HfZrPt2Ga4 (space group Amm2) (at 4 GPa) was studied in MACE-MPA-0 (machine-learned potential) (remark: without LO-TO splitting), where its maximum zone-center phonon frequency (no LO-TO splitting) equals 241 cm⁻¹.

Ni$_{2}$YB$_{2}$C (space group I4/mmm) ((100) in-plane biaxial strain of +2.4%) was studied in DFT (r2SCAN), where its electrical resistivity at 300 K equals 41 μΩ·cm. Measurements on unstrained Ni2YB2C (I4/mmm) find a resistivity of 50 μΩ cm (polycrystal, 300 K, four-probe).

SnPb$_{4}$Te$_{5}$ (space group Immm) was studied in GFN1-xTB (tight binding), where its mean atomic volume equals 29 Å3/atom.

Within hybrid DFT (HSE06), VB$_{4}$ (space group C2/m) is found to have a theoretical VBM–CBM gap of 0.0 eV.

Within DFT (PBEsol), BeCdGeO4 (space group I-4) is found to have a K$_{0}$ of 103 GPa.

Within PBEsol+DMFT, Ni$_{2}$SiO$_{4}$ (space group Fd$\bar{3}$m) ((111)-plane biaxial strain: +3%, cell clamped out of plane) is found to have a largest paramagnetic-state d-shell local moment at long times of 1.894 μB and a largest instantaneous d-shell moment m$_{inst}$ of 1.923 μB.

Within SCAN, δ-GaSe (space group P6$_{3}$mc) (-1% uniaxial deformation along [11$\bar{2}$0]) is found to have a theoretical VBM–CBM gap of 1.5 eV. Measurements on GaSe (P63mc) find a band gap of 3.5 eV (film, 1 layer, 77 K, scanning tunnelling spectroscopy).

CoScH$_{6}$ (space group R$\bar{3}$m) was studied in DFT (r2SCAN), where its direction-averaged optical dielectric constant equals 9.690 and its polarization-averaged long-wavelength refractive index equals 3.113.

AlCu$_{5}$ (space group F$\bar{4}$3m) was studied in hybrid DFT (HSE06), where its theoretical VBM–CBM gap equals 0.0 eV.

Within DFT (r2SCAN), ZnBe$_{2}$PbSe$_{4}$ (space group Pm) is found to have a mean atomic volume of 23 Å3/atom.

InNaRb$_{2}$F$_{6}$ (space group Fm$\bar{3}$m) was studied in DFT (r2SCAN), where its minimum optical phonon frequency ω$_{min}$ at the Γ point (imaginary modes negative) equals 45.07 cm⁻¹.

rutile GeO$_{2}$ ((110) in-plane biaxial strain of -2.25%) was studied in DFT (PBEsol), where its minimum optical phonon frequency ω$_{min}$ at the Γ point (imaginary modes negative) equals 121.3 cm⁻¹, its direction-averaged optical dielectric constant equals 4.251 and its polarization-averaged long-wavelength refractive index equals 2.062. Experiment gives unstrained GeO2 (P42/mnm) an electronic permittivity of 4.4 (along c). Experiment gives unstrained GeO2 (tetragonal, rutile, P42/mnm) a refractive index of 2.05.

Bi$_{2}$IrLiO$_{6}$ (space group R3) ((11$\bar{2}$0) in-plane biaxial strain of -1.2%) was studied in DFT (r2SCAN) (remark: without LO-TO splitting), where its maximum zone-center phonon frequency (no LO-TO splitting) equals 634 cm⁻¹.

MgC$_{2}$ (space group P4$_{2}$/mnm) was studied in DFT (PBEsol), where its minimum optical phonon frequency ω$_{min}$ at the Γ point (imaginary modes negative) equals -103.4 cm⁻¹, its direction-averaged optical dielectric constant equals 4.262, its polarization-averaged long-wavelength refractive index equals 2.065 and its n$_{e}$ − n$_{o}$ equals -0.173.

2H-SiC (space group P6$_{3}$mc) (+4.5% shear deformation between [1$\bar{1}$00] and [0001]) was studied in DFT (r2SCAN), where its mean nearest-neighbor separation equals 1.872 Å, its minimum first-shell coordination distance d$_{min}$ of C equals 1.869 Å and its longest C–neighbour distance in the first coordination sphere equals 1.899 Å.

Mo2In3Sb (space group Fmm2) was studied in PET-OMat-S (machine-learned potential), where its G$_{H}$ equals 39.94 GPa, its Young's modulus E in the Hill approximation equals 102.9 GPa, its Voigt-Reuss-Hill Poisson ratio ν$_{VRH}$ equals 0.288, its longitudinal acoustic velocity (polycrystalline average) equals 3.987 km/s, its aggregate shear-wave velocity V$_{S}$ equals 2.176 km/s and its Debye temperature from elastic constants equals 259.5 K.